formula	symmetry	case	functional	remark	result	experiment
MnZr6Te2	P-62m	-3% biaxial strain in the (10-10) plane	PBE	-	cell length c 3.528 Å; calculated density 7.635 g/cm^3; average nearest-neighbor distance ⟨dNN⟩ 2.784 Å; minimum first-shell coordination distance d_min of Zr 2.588 Å; maximum first-shell Zr–neighbour separation r_max 3.528 Å; strain along the (10-10) plane normal 2.895 %	-
AlGa2SbAs2	P3m1	-	PBEsol	without LO-TO splitting	maximum zone-center phonon frequency (no LO-TO splitting) 360 cm⁻¹	-
Pt2Mo-type Ni2V	-	-1% biaxial strain in the (100) plane	r²SCAN	-	volume 11.0 Å3/atom	unstrained Ni2V (Immm): volume 11.57 Å³/atom (diffraction)
Ga2AlB3N6	R3	at 1.5 GPa	r2SCAN+rVV10	-	directionally averaged hole effective mass (harmonic mean) 1.094 m₀	-
hafnium disulfide	-	ultrathin sheet	HSE06	-	electron affinity (EA) 4.87 eV	-
Sn3CuAu2	Cmc21	+2% biaxial strain in the (001) plane, other dimensions held	PBE	-	electronic DOS in a window of about ±0.4 eV centered on the Fermi energy 0.387 states/eV per atom; mean in-plane normal stress in the tension-positive convention 2.987 GPa	-
In2PAs	P3m1	-	GFN1-xTB (tight binding)	-	lowest optical phonon frequency at Γ (imaginary shown as negative) 21.23 cm⁻¹	-
tetragonal rutile tin dioxide	-	+1.6% biaxial strain in the (001) plane, other dimensions held	LDA	-	lowest optical phonon frequency at Γ (imaginary shown as negative) 118.9 cm⁻¹	-